Computed values

| compound | symmetry | case | theory | remark | result | lab value |
|---|---|---|---|---|---|---|
| orthorhombic AlB7N8 | Cmm2 | uniaxially strained by -1.5% along [100] | GFN1-xTB (tight binding) | doubtful | hole mass (harmonic mean over directions) 1.029 m_e | - |
| β-Si3N4 | - | (11-20)-plane biaxial strain: +2.25% | PBE+D3(BJ) | - | volume 11 Å³/atom | unstrained Si3N4 (P63/m): volume = 10.39 Å³/atom (200 K, diffraction) |
| trigonal In2Ga3AlP6 | P3m1 | - | GGA-PBE | - | formation energy -0.4 eV/atom | - |
| NaCrGe2O6 pyroxene | - | - | PBE+U | - | magnetic moment 0.3 μB/atom | - |
| monoclinic Sc3NiSi3 | C2/m | - | BLYP | - | density of states within about 0.4 eV of the Fermi level 0.613 states/eV per atom | - |
| orthorhombic HfSnSe4 | Cmmm | - | GGA-PBEsol | - | volume 26 Å³/atom | - |
| monoclinic Pt4S3Se4Te | Cm | - | LDA | - | density of states within about 0.4 eV of the Fermi level 0.320 states/eV per atom | - |
| AuCuBi | P4/nmm | - | PET-OMat-S (machine-learned potential) | doubtful: it relaxed to a cell whose proportions differ from the given one's by over 8% | bulk modulus 80 GPa | - |